Computed values

Formula, Symmetry, Case, expt., Method, Remark, Work function [eV]
B20 NiSi, P213, "(001) surface, 4.5 Å film", NiSi (Pnma): work function 4.82 eV, DFT (LDA), -, 4.94
B20 CoGe, P213, "(001) surface, 9.3 Å film", -, DFT-PBE, -, 4.48
face-centered cubic Au (111) surface, -, 7.1 Å thick film, work function 5.31 eV ((111) face), DFT-PBE, -, 5.11
AgIn2, -, "(101)-oriented slab, film thickness ~9 Å", -, PBE+D3(BJ), -, 3.98
TaSe2, -, "Sb replacing Ta in a sheet, x_Sb = 14.3%", -, DFT-PBEsol, -, 5.43
MnNiSeTe (11-20) surface, P3m1, 7.8 Å thick film, -, DFT-PBE, doubtful, 4.78
YCI, -, "N replacing C in a sheet, x_N = 25%", -, DFT-PBEsol, doubtful, 4.27
W2Mo, Cmmm, "(010) surface, 19.1 Å film", -, DFT-r2SCAN, -, 3.96
Lu (0001) surface, P63/mmc, 10.9 Å thick film, Lu (P63/mmc): work function 3.3 eV (experimental value quoted from Michaelson's 1977 compilation), DFT-PBE, -, 3.35
HfWNi4, C2/m, "(100) surface, 7.8 Å film", -, DFT-PBEsol, -, 4.98
Zr2NiZnAl2 (010) surface, C2/m, 3.8 Å thick film, -, DFT-PBEsol, -, 4.13
GaAl3 (100) surface, P21/m, 13.3 Å thick film, -, DFT-PBE, -, 4.15
Zn2AsBr, -, "Se replacing As in a sheet, on 1 of 9 sublattice sites", -, DFT (LDA), doubtful, 3.47
NbC, -, "(0001)-oriented slab, ca. 9 Å thick, outermost niobium exchanged for indium", -, DFT-PBE, -, 3.65
W2MoSi6 (110) surface, I4/mmm, 9.1 Å thick film, -, optB88-vdW, -, 4.51
CrOCl, -, "Ni substituting for Cr in a sheet, 1 in 8", -, DFT-PBEsol, doubtful, 5.88